Within r2SCAN, V₃Si (P4₂/n, tetragonal) (without spin polarization) is found to have an atomic volume of 13.3 A^3/atom. Measurements on V3Si (Pm-3n) find a volume of 13.03 Å³/atom (diffraction). The (310) surface of V5Si3 (I4/mcm) was studied in r2SCAN, where its work function φ equals 4.30 eV.